Computed values

Compound & Space group & System & Method & Remark & Result & lab value \\
\hline
LaIrZn & P$\bar{6}$m2 & - & r2SCAN+D3(BJ)-ATM+SOC & - & formation energy -0.57 eV/atom & - \\
AgAl & - & (100) film, about 9 Å thick ({110} on the underlying cubic axes), with In for the outermost Al & PBEsol & - & mean distance to the nearest neighbour 2.759 Å; height between the outermost atoms 7.963 Å; distance from a replaced site to the nearest atom of the rest of the film 3.024 Å & - \\
PdCrO$_{4}$(110) & I4$_{1}$md & 8.9 Å film & HISS & - & ionization energy 8.70 eV & - \\
In$_{7}$N$_{2}$PAs$_{4}$ & Imm2 & P$_{i}$[0] defect, 28-atom cell & r2SCAN+rVV10 & - & net spin moment of the cell 0.965 μB; largest spin moment on one atom 0.143 μB & - \\
Cu2RhSe4 & P2/m & Cl substituting for Se (next to 2 Cu and 2 Rh), 1 in 16 & r2SCAN & - & substitution energy -0.62 eV & - \\
Ti$_{3}$Se$_{4}$ & C2/m & - & HSE06 & - & computed band gap 0.00 eV & band gap 0 eV (metallic, no gap) \\
Y$_{6}$Pt$_{13}$Ga$_{4}$ & Im$\bar{3}$m & Ag$_{Pt}$ defect (6-fold site), 1 in 26 & PBEsol & - & density of states within about 0.4 eV of the Fermi level 0.422 states/eV per atom & - \\
GeS & Imma & - & LDA & - & density of states within about 0.4 eV of the Fermi level 0.084 states/eV per atom & - \\
Cs$_{2}$MgFeC$_{6}$N$_{6}$ & Fm$\bar{3}$m & - & r2SCAN & - & computed widest gap near the Fermi level 4.659 eV; computed gap between filled and empty levels 4.659 eV & - \\
Ti$_{5}$Si$_{3}$O & P6$_{3}$/mcm & Zr$_{Ti}$ defect (8-fold site), 5% Zr & PBEsol+DMFT & - & largest lasting moment of a d shell in the paramagnet 0.145 μB; largest instantaneous moment of a d shell 1.647 μB & - \\
HfNb$_{2}$Se$_{6}$ & - & free-standing 2D crystal & vdW-DF3-opt2 & - & work function 5.37 eV & - \\
Pd$_{6}$SnTe$_{2}$(100) & I4mm & 6.0 Å film & PBEsol & - & density of states within about 0.2 eV of the Fermi level 0.535 states/eV per atom & - \\
In4Te3S & - & sheet & HSE06 & doubtful & ionization energy 6.09 eV & - \\
HfZrAs2S2 & Imm2 & (100) surface, 5.3 Å film & MACE-MPA-0 (machine-learned potential) & - & surface energy 1.10 J/m2 & - \\
ScZr2Fe & - & (001) film, about 8 Å thick (on the ordered crystal's own axes), with Co for the outermost Fe & r2SCAN & - & density of states within about 0.2 eV of the Fermi level 0.914 states/eV per atom; spin polarisation near the Fermi level 9.00 %; largest spin moment on one atom 1.232 μB & - \\
Rh$_{5}$Si$_{3}$(010) & Pbam & 10.1 Å film & WC & - & density of states within about 0.2 eV of the Fermi level 0.587 states/eV per atom & - \\
SrIr$_{2}$CuGa$_{4}$ & R$\bar{3}$m & - & r2SCAN & - & formation energy -0.43 eV/atom & - \\
CoNiInSb(100) & P2$_{1}$ & 19.4 Å film & r2SCAN-L & - & work function 4.37 eV & - \\
Nb$_{2}$B$_{3}$(001) & Cmcm & 7.8 Å film & HSE12s & - & density of states within about 0.2 eV of the Fermi level 0.214 states/eV per atom & - \\
Y$_{3}$Au$_{2}$Ge$_{4}$(010) & C2/m & 4.4 Å film & r2SCAN & - & computed band gap 0.00 eV & - \\
MgScPt & P31m & Ag$_{Mg}$ defect, 1 in 9 & PBEsol & - & density of states within about 0.4 eV of the Fermi level 0.740 states/eV per atom & - \\
ScPtNiSn & F$\bar{4}$3m & Va$_{Sn}$[0] defect, 32-atom cell, from the pure elements & r2SCAN+rVV10 & doubtful: it includes the strain energy of another functional's geometry & formation energy 2.87 eV & - \\
ordered In$_{0.125}$Ga$_{0.75}$Al$_{0.125}$P & P1 & Al$_{Ga}$[0] defect (site 5 of 6), 32-atom cell, from the pure elements & PBEsol & - & formation energy -0.07 eV & - \\
NpIrSn(10$\bar{1}$0) & P$\bar{6}$2m & 19.0 Å film & LDA & - & work function 3.59 eV & - \\